DFT results

With r²SCAN, we obtain for cubic RuMoNbTi (F-43m) a cell volume per atom of 15.6 A^3/atom.
Calculations on tetragonal Au2Pt4CdMg5 (I4/mmm) (at p = 10 GPa) with HSEsol yield a DOS within ~0.4 eV of EF of 0.192 states/eV per atom.
With r2SCAN-L, we obtain for HfTiZnIn (P4mm) a cell volume per atom of 18.5 A^3/atom.
With HSE06+D3(BJ), we obtain for trigonal Mo3TiS4Te4 (P3m1) (+1% strain along [11-20], no Poisson relaxation) a computed electronic band gap of 0.00 eV.
Calculations on tetragonal ZnAu3 (P4/mmm) with HSE06 yield a bulk modulus of 135 GPa.
Calculations on Fr2CuAgTiS4 (C222) (-1% uniaxial strain along [010]) with HSE06 yield a computed electronic band gap of 2.58 eV.
With TM, we obtain for calcium titanate-type Al2MgO4 (under uniaxial strain of +1% in the [001] direction) a cell volume per atom of 8.6 A^3/atom. Experimentally, unstrained Al2MgO4 (Fd-3m) has a volume of 9.87 Å³/atom (diffraction).
Calculations on Zn2Si2P2SbAs (C2) with PBEsol (remark: doubtful) yield a mean high-frequency relative permittivity of 13.12 and a polarization-averaged long-wavelength refractive index of 3.623.
Calculations on cubic GaCoRuZr (F-43m) with PET-OMat-S (machine-learned potential) yield a bulk modulus of 179 GPa.
Calculations on hexagonal GaPtZr (P6_3/mmc) (under uniaxial strain of +1.5% in the [11-20] direction) with LDA yield a cell volume per atom of 16.5 A^3/atom.
Calculations on tetragonal AlIn2P2As (I-4m2) ((001) in-plane biaxial strain of +0.8%) with r²SCAN yield a computed electronic band gap of 1.35 eV.
Calculations on delta′-NbN (P6_3/mmc) (under uniaxial strain of +0.8% in the [0001] direction) with SevenNet-l3i5 (machine-learned potential) yield a min. optical phonon freq. at Γ (imag. as negative) of 157.3 cm⁻¹.
Calculations on orthorhombic In2PdLa (Cmcm) with MACE-MPA-0 (machine-learned potential) yield an E_f of -0.69 eV per atom.
With r²SCAN, we obtain for cubic CoVSi (F-43m) ((001) in-plane biaxial strain of +1.6%) a strain energy per atom of 7.721 meV/atom and an average in-plane stress (tensile positive) of 5.893 GPa.
With PBEsol, we obtain for hexagonal AlGaAg2O4 (P-6m2) a Hill shear modulus of 55.94 GPa, a Young's modulus (Voigt–Reuss–Hill average) of 150.6 GPa, a C11 of 270.4 GPa, a C12 of 89.22 GPa and a C13 of 80.04 GPa.
With PBEsol, we obtain for triclinic ordered Mo0.5W0.5C (P-1) a cell volume per atom of 10.9 A^3/atom.
Calculations on SnMo3S5Te3 (P3m1) with LDA (remark: doubtful: it includes the strain energy of another functional's geometry) yield an E_f of -0.57 eV per atom.
With PBEsol+U, we obtain for trigonal Cd7CaO8 (P3m1) a computed direct band gap of 0.195 eV.
Calculations on monoclinic Nb2Au4TlKS8 (Pm) with r²SCAN yield an E_f of -0.67 eV per atom.
Calculations on rhombohedral COTe (R3m) with rev-vdW-DF2 yield a min. optical phonon freq. at Γ (imag. as negative) of 82.24 cm⁻¹.
Calculations on rhombohedral Ti2NbC2 (R-3m) with PBEsol (remark: doubtful: the cell is unstable against strain in DFT) yield a C11 of 384.6 GPa, a C12 of 91.49 GPa, a C13 of 86.41 GPa, a C33 of 320.1 GPa and a C44 of -31.38 GPa.
With r²SCAN, we obtain for TiNb5 (Cmmm) (at 7.5 GPa) (remark: without LO-TO splitting) a maximum zone-center phonon frequency (no LO-TO splitting) of 234 cm⁻¹.
Calculations on rhombohedral Ni3PtO6 (R3) with PBEsol+SOC yield a maximum local spin moment of 1.292 Bohr magnetons and a largest single-atom μ_orb (magnitude) of 0.082 Bohr magnetons.
Calculations on rhombohedral Al4CdP4Te (R3m) with MACE-MPA-0 (machine-learned potential) yield a min. optical phonon freq. at Γ (imag. as negative) of 33.72 cm⁻¹.